Ti3Co4Zn (R-3m), Hf substituting for Ti (14-fold site), 1 in 12 by optPBE-vdW (remark: doubtful: it includes the strain energy of another functional's geometry) → substitution energy E_sub 0.13 eV
Ag6Sr2Ba (P6/mmm) by r2SCAN → DOS near EF (about ±0.4 eV) 0.391 states/eV per atom
InS (Pnnm), Y substituting for In, 1 in 16 by r2SCAN → substitution energy E_sub -2.22 eV
MoRh6Sn (P4/mmm), Ge substituting for Sn, 1 in 4 by PBEsol → DOS near EF (about ±0.4 eV) 0.711 states/eV per atom
MgSc4Al5 (P4/mmm) by PBEsol → formation energy from the elements -0.36 eV per atom
ordered In0.4Ga0.6As0.6Sb0.4 (Cm) by PBEsol → bulk elastic modulus 55 GPa
FeCoNi4 (Pmm2), (110) surface, 8.0 Å film by HSE06 → theoretical band gap 0.00 eV
PtNbGe (P21/m), (010)-oriented surface, 3.9 Å thin film by HSE06 → theoretical band gap 0.00 eV [expt.: bulk PtNbGe (Pnma): band gap 0 eV (metallic, no gap)]
CuCo3 (P4/mmm) by PBEsol (remark: without LO-TO splitting) → highest Γ-point phonon frequency 269 cm-1
Co7Rh3 (Amm2) by HSE06 → theoretical band gap 0.00 eV
Ag2In (Cmcm), (001) surface, 4.8 Å film by HSE06 (remark: doubtful: it includes the strain energy of another functional's geometry) → surface energy 0.61 J m⁻²
ordered Hf0.5Ti0.5NbGe (I4mm), (100)-oriented surface, 5.7 Å thin film by r2SCAN → DOS near EF (about ±0.2 eV) 1.054 states/eV per atom
ordered CdS0.25Te0.75 (Amm2), As_Te (site 2 of 2), substituted fraction x = 1/12 by AM05 → theoretical widest DOS gap near the Fermi level EF 0.275 eV, theoretical E_LUMO − E_HOMO 0.000 eV
TaRuPt2 (P4/mmm), W substituting for Ta, 1 in 8 by PBEsol → substitution energy E_sub 1.78 eV
CuLuSi (P63/mmc), Ca_Lu, substituted fraction x = 1/8 by rev-vdW-DF2 → DOS near EF (about ±0.4 eV) 0.345 states/eV per atom
zirconium orthogermanate (ZrGeO4) (I41/amd), (110)-oriented surface, 9.5 Å thin film by AM05 → ionization potential 7.46 eV
BiMg5 (P-62m), (10-10)-oriented surface, 19.2 Å thin film by rMS-RPBEl → work function φ 3.34 eV
SnZr3N (Cmcm), Ti_Sn, substituted fraction x = 1/6 by r2SCAN+SOC (remark: doubtful: it includes the strain energy of another functional's geometry) → substitution energy E_sub 1.63 eV
V2MgO2F8 (C2/m) by MACE-MPA-0+D3(BJ) (machine-learned potential) → VRH shear modulus G 10.61 GPa, Young's modulus E in the Hill approximation 26.02 GPa, isotropic Poisson ratio (VRH) 0.226
RuTi2 (Cmcm), (010)-oriented surface, 13.2 Å thin film by vdW-DF-cx → DOS near EF (about ±0.2 eV) 1.129 states/eV per atom
CuGeAsS (R3m), (11-20)-oriented surface, 3.8 Å thin film by r2SCAN+SOC (remark: doubtful: it includes the strain energy of another functional's geometry) → surface energy 0.49 J m⁻²
zinc-blende BP (F-43m), Br substituting for P, 1 in 27 by HSE06 (remark: doubtful: the moment doesn't fit the electron count, so bands are partly filled on this k-mesh) → theoretical widest DOS gap near the Fermi level EF 0.987 eV, theoretical E_LUMO − E_HOMO 0.000 eV, net magnetic moment of the simulation cell (spin only) 0.750 μB, largest local spin magnetic moment μ_spin 0.033 μB [expt.: undoped BP (adamantine, F-43m): band gap 2.0 eV (300 K)]
lanthanum vanadium trioxide (LaVO3), thin film exposing the (100) face, approximately 8 Å thick, with S on the outermost O sites by r2SCAN → conduction band minimum below the vacuum level 5.28 eV
Pt2AgGa (P4/mmm) by HSE06 → DOS near EF (about ±0.4 eV) 0.205 states/eV per atom
Al2Fe6B (P-62m), neutral Fe_Al, vs. pure elements, 27 atoms/cell by r2SCAN → formation enthalpy 1.09 eV
ordered In0.75Al0.25N (P3m1), Zn_In (site 1 of 6), substituted fraction x = 1/18 by r2SCAN (remark: doubtful) → net magnetic moment of the simulation cell (spin only) 0.267 μB, largest local spin magnetic moment μ_spin 0.051 μB
Zn2CuPd6 (Fmmm), (100)-oriented surface, 6.0 Å thin film by r2SCAN → DOS near EF (about ±0.2 eV) 0.594 states/eV per atom
Mo2SSe2Te (R3m), neutral S-on-Te antisite, 24-atom cell by HISS → theoretical widest DOS gap near the Fermi level EF 0.797 eV, theoretical E_LUMO − E_HOMO 0.797 eV
Ti5NaSe8 (C2/m), neutral V_Se (site 3 of 4), vs. pure elements, 28 atoms/cell by HSE06 (remark: doubtful: it includes the strain energy of another functional's geometry) → formation enthalpy 3.42 eV
Zn4Au2Mg3 (C2/m), (010)-oriented surface, 4.3 Å thin film by r2SCAN → surface energy 0.97 J m⁻²
Ga2PdRhLa (P4/nmm), (100)-oriented surface, 6.5 Å thin film by vdW-DF3-opt2 → work function φ 4.01 eV
MoSSe (R3m), sheet, 1 layer by LDA (remark: doubtful) → conduction band minimum below the vacuum level 4.55 eV